{"formula": "ordered PbS0.25Se0.5Te0.25", "sg": "R3m", "xc": "r²SCAN+SOC", "volume [A^3/atom]": 39.0}
{"formula": "BaS2", "sg": "Immm", "case": "+3.6% biaxial strain in the (010) plane", "xc": "hybrid DFT (HSE06)", "distance from sulfur to the furthest atom in its first coordination sphere [angstrom]": 2.089, "strain perpendicular to the (010) plane [%]": -2.660}
{"formula": "ordered NaHgTe0.5Se0.5", "sg": "C2/m", "xc": "hybrid DFT (HSE06)", "remark": "doubtful: it relaxed to a cell whose proportions differ from the given one's by over 8%", "calculated E_g^dir [eV]": 1.950}
{"formula": "Ba2TcH7", "sg": "Cm", "xc": "B1WC", "calculated E_gap [eV]": 2.68}
{"formula": "ZrSn3Se8", "sg": "P2/m", "case": "fixed VSn3Se8 cell", "xc": "r²SCAN+D3(BJ)", "remark": "without LO-TO splitting", "highest Γ-point phonon frequency [cm⁻¹]": 268}
{"formula": "ordered TaGe0.25Sn0.75", "sg": "Cm", "xc": "DFT-PBEsol", "volume [A^3/atom]": 18.9}
{"formula": "InGaBP3", "sg": "P63mc", "xc": "DFT (r2SCAN)", "minimum optical phonon frequency ω_min at the Γ point (imaginary modes negative) [cm⁻¹]": 42.72}
{"formula": "AgCuHgGeS4", "sg": "I-4", "xc": "DFT (r2SCAN)", "formation enthalpy [eV per atom]": -0.35}
{"formula": "ScZrRuCo", "sg": "F-43m", "xc": "DFT (r2SCAN)", "remark": "doubtful: a missing or small moment may come from starting with too little spin, or none", "volume [A^3/atom]": 16.2}
{"formula": "Ca3Zn5O8", "sg": "P3m1", "xc": "DFT-PBEsol", "remark": "doubtful", "relative permittivity ε_r (electronic contribution, averaged over directions)": 4.395, "mean κ_lat (T = 300 K) [W/m·K]": 7.439, "lattice thermal conductivity κ_⊥ (normal to c) at 300 K [W/m·K]": 9.417, "lattice thermal conductivity parallel to c (300 K) [W/m·K]": 3.484, "directionally averaged lattice thermal conductivity at 300 K without isotope scattering [W/m·K]": 7.601, "long-wavelength index of refraction (isotropic average)": 2.096}
{"formula": "TiGeO4", "sg": "Pmma", "case": "2/2 superlattice", "xc": "DFT (r2SCAN)", "mean κ_lat (T = 300 K) [W/m·K]": 15.14, "directionally averaged lattice thermal conductivity at 300 K without isotope scattering [W/m·K]": 15.35}
{"formula": "KCs2BP2", "sg": "I4/mmm", "xc": "DFT (r2SCAN)", "average electron effective mass [m_0]": 0.87}
{"formula": "LiZrRuSb", "sg": "F-43m", "xc": "PET-OMAD-S (machine-learned potential)", "minimum optical phonon frequency ω_min at the Γ point (imaginary modes negative) [cm⁻¹]": 166.0, "mean κ_lat (T = 300 K) [W/m·K]": 11.32, "directionally averaged lattice thermal conductivity at 300 K without isotope scattering [W/m·K]": 12.01}
{"formula": "Cu2TlAlS3Se", "sg": "P1", "xc": "DFT (r2SCAN)", "remark": "without LO-TO splitting", "highest Γ-point phonon frequency [cm⁻¹]": 412}
{"formula": "MgLaPd2Ge", "sg": "I-4m2", "xc": "MACE-MPA-0 (machine-learned potential)", "modulus of rigidity (Hill average) [GPa]": 14.21, "E_Hill [GPa]": 40.10, "elastic stiffness coefficient c11 [GPa]": 86.69, "elastic stiffness coefficient c12 [GPa]": 63.70, "elastic stiffness coefficient c13 [GPa]": 72.83, "elastic stiffness coefficient c33 [GPa]": 90.13}
{"formula": "ordered SbSe0.5S1.5", "sg": "Cm", "xc": "r²SCAN+D3(BJ)", "average electron effective mass [m_0]": 0.29}
{"formula": "WAlO4", "sg": "Cmmm", "case": "uniaxially strained by -4.5% along [001]", "xc": "vdW-DF2", "minimum optical phonon frequency ω_min at the Γ point (imaginary modes negative) [cm⁻¹]": 147.9}
{"formula": "Na2In2OSe3", "sg": "C2", "xc": "r²SCAN+D4", "low-frequency dielectric constant": 8.9}
{"formula": "InGa2Al3Sb6", "sg": "Pmm2", "xc": "DD-PBE0", "calculated E_g^dir [eV]": 0.834}
{"formula": "YPdCdGe2", "sg": "I-4m2", "xc": "DFT-PBEsol", "remark": "without LO-TO splitting", "highest Γ-point phonon frequency [cm⁻¹]": 284}
{"formula": "In2Ge2O7", "sg": "Fd-3m", "xc": "DFT-PBEsol", "calculated E_gap [eV]": 1.32, "measured": "In2Ge2O7 (C2/m): band gap 4.43 eV"}
{"formula": "TaS2", "sg": "R-3m", "case": "+6.75% shear strain between [11-20] and [1-100]", "xc": "rev-vdW-DF2", "remark": "without LO-TO splitting", "highest Γ-point phonon frequency [cm⁻¹]": 374, "measured": "unstrained TaS2 (2H, P63/mmc): highest zone-centre phonon 404 cm⁻¹ (single crystal, 300 K, Raman spectroscopy)"}
{"formula": "ZnAlAsSe", "sg": "R3m", "xc": "evGW@r²SCAN", "calculated E_gap [eV]": 2.92}
{"formula": "Sn2PbSi", "sg": "I-42d", "xc": "DFT (LDA)", "N(E) within ~0.2 eV of E_F [states/eV per atom]": 0.095}